crystal & space group & case & theory & remark & result & experimental value \\
\hline
BP3O6N2 & C2 & - & derived from diffusion Monte Carlo on cohesion (with LDA's fixed nodes) and from the RPA on formation and cohesion (on r2SCAN's orbitals) & - & shortfall of the RPA's cohesive energy 0.30 eV per atom & - \\
intermetallic MgHfAl & P4/mmm & - & DFT (r2SCAN) & - & volume 19.8 Å³/atom & - \\
lutetium cadmium tin oxide Lu$_{6}$CdSnO$_{12}$ & P1 & - & hybrid DFT (HSE06) & - & volume 13.9 Å³/atom & - \\
Ge$_{3}$N$_{4}$ & Pbcn & - & DFT (r2SCAN) & - & computed band gap 2.95 eV & - \\
Zr3TaTc4C4 & Pma2 & - & DFT (PBEsol) & - & density 9.57 g/cm³; energy above competing phases 63 meV/atom; states at Fermi level 0.43 per eV per atom & - \\
cobalt oxide CoO & Pm-3n & - & r2SCAN+U & - & shear modulus 21 GPa; Young's modulus 58 GPa & CoO (Fm-3m): shear modulus 70 GPa; CoO (cubic, Fm-3m): Young's modulus 186 GPa (polycrystal, 293 K, isotropic average from single-crystal data) \\
Co2Mn5S8 & Cm & - & DFT (r2SCAN) & - & density 3.47 g/cm³; energy above competing phases 113 meV/atom; cohesive energy 4.09 eV/atom & - \\
Fe$_{3}$MnO$_{10}$P$_{2}$ & C2 & transition: Néel & HSE06 fit to orders & - & Curie-Weiss temperature by the fit to orders in HSE06 36 K & - \\
H$_{4}$IrO$_{4}$Th$_{3}$ & Amm2 & - & DFT (r2SCAN) & - & magnetic moment 0.00 μB/atom & - \\
indium carbide In$_{4}$C & P-1 & - & DFT (r2SCAN) & - & volume 24.4 Å³/atom & - \\
BiFO & P4$_{2}$/m & - & DFT (r2SCAN) & - & electronic permittivity by r2SCAN 3.72 & - \\
iron iridium boride Fe$_{3}$Ir$_{4}$B & P6$_{3}$/mmc & - & DFT (r2SCAN) & - & formation energy -0.15 eV/atom & - \\
lithium lanthanum arsenide Li$_{6}$LaAs$_{3}$ & R-3m & - & hybrid DFT (HSE06) & - & computed band gap 0.92 eV & - \\
Nb7Mn4Pd2 & C2/m & - & DFT (r2SCAN) & - & shear modulus 83 GPa; Young's modulus 212 GPa & - \\
FeCl2 & P-3m1 & - & r2SCAN+U+rVV10 & - & volume 21.6 Å³/atom & FeCl2 (R-3m): volume 21.91 Å³/atom (diffraction) \\
Cu5BO3Se & P1 & - & r2SCAN+rVV10 & - & volume 13.2 Å³/atom & - \\
manganese nitride Mn$_{4}$N$_{3}$ & I4/mmm & - & the RPA on formation and cohesion (on r2SCAN's orbitals) & from α-Mn & formation energy by the RPA -0.39 eV per atom & - \\
AlBe$_{2}$N$_{4}$P & P-4m2 & - & DFT (r2SCAN) & - & density 3.23 g/cm³; cohesive energy 5.22 eV/atom & - \\
B$_{6}$H$_{24}$LaSc & Fm-3 & - & r2SCANh & - & volume 10.5 Å³/atom & - \\
yttrium manganese telluride Y$_{2}$Mn$_{2}$Te$_{5}$ & Cm & - & r2SCAN+rVV10 & - & lead of parallel spins over the best other order -101 meV per magnetic atom & - \\
intermetallic CrAuAl$_{2}$ & P4/mmm & - & DFT (r2SCAN) & - & volume 15.3 Å³/atom & - \\
alpha-B$_{2}$O$_{3}$ & P3$_{1}$21 & - & derived from the RPA on the volume (on r2SCAN's orbitals) & - & density by the RPA 2.55 g/cm³ & density 2.56 g/cm³ (B2O3-I (hexagonal)) \\
Si2Bi2Se & P3 & - & r2SCAN+rVV10 & - & volume 27.6 Å³/atom & - \\
titanium vanadium oxide TiV$_{2}$O$_{4}$ & Fd-3m & - & r2SCAN+U & - & volume 11.1 Å³/atom & - \\